At the DFT-r2SCAN level, Cs2BeBr4 (No. 11) shows a bandgap (r2SCAN, SOC not included) of 5.21 eV.
According to DFT-r2SCAN, Cs3Hg2Cl2F5 (No. 139) has a bandgap (r2SCAN, SOC not included) of 1.98 eV.
According to DFT-r2SCAN, C20H18I4N4O2 (No. 2) has a bandgap (r2SCAN, SOC not included) of 0.42 eV.
According to DFT-r2SCAN, CsLiCeSe3 (P21/m) has a bandgap (r2SCAN, SOC not included) of 1.05 eV.
At the DFT-r2SCAN level, Cd2ZnS3 (No. 44) shows a bandgap (r2SCAN, SOC not included) of 1.77 eV.
According to DFT-r2SCAN, RbLi2P (No. 59) has a bandgap (r2SCAN, SOC not included) of 1.25 eV.
Experimentally, Ba2CaB6O12 (R-3) has an optical gap of 6.97 eV (single crystal, UV transmission cutoff). At the DFT-r2SCAN level, Ba2CaB6O12 (No. 167) shows a bandgap (r2SCAN, SOC not included) of 5.64 eV.
According to DFT-r2SCAN, K3AuH2 (No. 11) has a bandgap (r2SCAN, SOC not included) of 2.75 eV.